First-principles data

According to r²SCAN, a (100)-oriented Dy2 In1 Pd2 surface (No. 127) (terminated by a half layer of In, with Pd beneath) has an out-of-plane displacement of outer indium atoms (positive away from the slab centre) of -0.27 Å. At the r2SCAN with HSE06 band edges level, a nitrogen-for-sulfur substitution in B1 Rb1 S3 (No. 14) (site 4e at 0.06 0.7 0.87, in the growth that favours it most) shows a defect formation energy with EF halfway between the VBM and CBM of 2.27 eV. According to r2SCAN with HSE06 band edges, a sulfur antisite on the boron site in B1 Cu1 S1 Se1 (No. 9) (in the growth that favours it most) (remark: further charges may be stable) has a defect formation energy with EF halfway between the VBM and CBM of 3.46 eV. According to r2SCAN+U, the (01-12) surface of MnWF6 (R-3) (ending in F over 2 F) has an out-of-plane displacement of outer fluorine atoms (positive away from the slab centre) of 0.01 Å. According to HSE, a complex of a silicon-for-indium substitution and a gallium-for-indium substitution in bixbyite In2O3 has a pair binding energy (Fermi level at the host's own trapped hole's level, positive = bound) of 0.57 eV, a pair binding energy (Fermi level in the middle of the gap, positive = bound) of 0.16 eV, a pair binding energy (Fermi level at the conduction band minimum, positive = bound) of 0.16 eV and a pair binding energy (neutral pair from neutral constituents, positive = bound) of 0.16 eV. At the r²SCAN level, a (100)-oriented Bi1 S2 Sc4 surface (No. 63) (Bi1 S2 Sc4-terminated, with Bi1 S2 Sc4 beneath) shows a surface energy of 1.22 J/m^2. According to r²SCAN, a random alloy of Ba0.905Sr0.095TiO3 (No. 221) (remark: The cell didn't keep the structure that is given, since the atoms of one kind of site moved 0.14 Å together, so its values are those of a distorted form) has a mixing energy per atom (ΔE_mix) of -6.0 meV/atom, a ΔH_mix/[x(1 − x)] of -0.350 eV per shared site, a D_calc of 5.87 g/cc and a V/V_Vegard − 1 of 2.0 %. According to r²SCAN, a neutral Si vacancy in Sr2Si5N8 (Pmn21) (site 4b at 0.25 0.67 0.19, Si-rich) has a change in net magnetic moment of 0.0 μB. According to r2SCAN+rVV10 with HSE06 band edges, the bismuth vacancy in Au3 Bi4 Sm3 (No. 220) has a ZPL energy for hole capture by the 0 charge state of 0.49 eV, a relaxation energy for hole capture in charge state 0 of 0.04 eV, a peak emission energy Eem for hole capture at charge 0 (if radiative) of 0.45 eV and a luminescence band width at room temperature for capture of a hole by the defect with charge 0 of 0.11 eV. At the r²SCAN level, the (10-10) surface of BaSi4O9 (P321) (ending in O over SiO, from the bulk band edges) shows an E_vac − E_VBM of 8.25 eV. At the r2SCAN+rVV10 level, a (010)-oriented Cu1 In1 Mn1 Te3 surface (No. 8) (Cu1 In1 Mn1 Te3-terminated, with Cu1 In1 Mn1 Te3 beneath) shows a surface energy of 0.47 J/m^2. At the r²SCAN level, a (101)-oriented Bi1 Ga1 Pd2 Zr2 surface (No. 122) (terminated by a half layer of Pd, with ZrBi, Pd and ZrGa beneath, from the bulk band edges) shows an E_vac − E_VBM of 4.16 eV. At the r²SCAN level, a (0001)-oriented C1 N4 Zr5 surface (No. 166) (terminated by a half layer of Zr, with N, Zr, N and Zr beneath) shows an E_vac − EF of 3.84 eV. At the r2SCAN+rVV10 with HSE06 band edges level, a thulium-for-strontium substitution in Al2 As4 Sr3 (No. 15) (site 4e at 0 0.1 0.25, in the growth that favours it most) shows a defect formation energy of the +1 charge state for EF at the valence band edge of -0.19 eV and a defect formation energy of the 0 charge state for EF at the valence band edge of 1.55 eV. According to r2SCAN with HSE06 band edges, a nitrogen-for-oxygen substitution in Ca1 Ge1 Li2 O4 (No. 121) has a (0/+1) thermodynamic transition level above the valence band edge of 1.45 eV, a (0/+1) thermodynamic transition level below the conduction band edge of 4.73 eV, a (−1/0) thermodynamic transition level above the valence band edge of 2.83 eV and a (−1/0) thermodynamic transition level below the conduction band edge of 3.35 eV. According to r²SCAN, a random alloy of B0.967Cr0.033As (F-43m) has a volume of 13.9 Å³ per atom. According to r²SCAN, Al and In on each other's sites in InAl3As4 (P-43m) (charge: 0) has a total energy change on exchanging the positions of two nearby atoms of -0.05 eV. At the r²SCAN level, the (100) surface of Na2Cu(SO4)2·2H2O (P21/c) (ending in half a plane of CuO2 over H) shows an offset of occupied surface levels above the VB edge of 0.14 eV, an energy separation of unfilled surface states below the conduction-band bottom of 0.60 eV and a mean of the two principal surface stresses (tension positive) of 0.6 N/m. At the r²SCAN level, Ga2 Lu1 (No. 74) shows a heat of formation of -0.63 eV/atom. According to r2SCAN+rVV10 with HSE06 band edges, a carbon-for-antimony substitution in Au1 Ca2 Sb1 (No. 225) (in the growth that favours it most) has a defect formation energy with EF halfway between the VBM and CBM of 3.56 eV. At the r2SCAN with HSE06 band edges level, the sulfur vacancy in antifluorite Na2S (No. 225) (remark: further charges may be stable) shows a number of unpaired electrons per defect of charge +2 of 0.00, a number of unpaired electrons per defect of charge +1 of 1 and a number of unpaired electrons per defect of charge 0 of 0.00. Experiment gives F3 Ir1 (R-3c) a volume of 12.13 Å³/atom (diffraction). At the r²SCAN level, F3 Ir1 (No. 167) shows a volume of 12.1 Å³ per atom. According to r²SCAN, a (01-12)-oriented Ba1 F6 Se1 surface (No. 166) (F-terminated, with 2 F beneath, from the bulk band edges) has an E_vac − E_VBM of 7.34 eV. According to r²SCAN, the (100) surface of HfNi2Pt (P4/mmm) (ending in NiPt over HfNi and, on the other side, ending in HfNi over NiPt) has an average surface energy of the two slab faces of 2.44 J/m^2 and an isotropic part of the mean tensile surface stress of 3.5 N/m.